Calculated properties

According to DFT-PBE, Mo3Ru5 [Pmm2] (under +3% of biaxial strain in the (001) plane ({10-10} on the underlying hexagonal axes)) has a lattice constant a of 2.857 Å, a lattice constant b of 9.055 Å and a lattice constant c of 4.644 Å.

At the DFT (LDA) level, Hg2O4Si [#70] shows a formation energy of -1.6 eV/atom.

According to DFT-PBE, Pb substituting for Al in alpha-CaAlF5 [C2/c] (1 in 4) has a substitution energy of 7.1 eV.

According to revPBE, an ordered AlP0.5As0.5(11-20) slab [#160] (13.8 Å thick) has an electron affinity of 4.5 eV.

At the DFT-PBE level, AlNi [#166] shows a density of states within about 0.4 eV of the Fermi level of 0.431 states/eV per atom.

At the HSE06@PBE level, a polar orthorhombic O2Zr(100) slab (8.0 Å thick) shows an electron affinity of 2.8 eV. When O2Zr (phase not stated) is measured, the electron affinity is 2.07 eV.

At the optB88-vdW level, a CoNiSi4(100) slab [#12] (12.4 Å thick) shows a work function of 5.0 eV.

At the HSE06@PBE level, GaAl3N4 [Pm] shows a calculated widest gap near the Fermi level of 4.907 eV and a calculated gap between filled and empty levels of 4.907 eV. In the lab, Al0.75Ga0.25N (alloy, wurtzite, P63mc) shows a band gap of 5.25 eV (film, 300 K, deep-UV photoluminescence).

According to optB88-vdW, an ultrathin sheet of ordered AlSe0.5S0.5 [#186] (2-layer-thick film) has a cleavage energy of 0.3 J/m2.

According to DFT-PBEsol, the (0001) surface of ThCd3 [P63/mmc] (4.9 Å film) has a work function of 4.0 eV.

At the DFT-r2SCAN level, a sheet of VSn2SSe5 (remark: doubtful) shows a work function of 5.9 eV.

At the PBE+D3(BJ) level, a neutral O vacancy (site 3 of 4) in Sn2GeSiO8 [Cmm2] (24-atom cell, from the pure elements) (remark: doubtful: it includes the strain energy of another functional's geometry) shows a formation energy of 4.0 eV.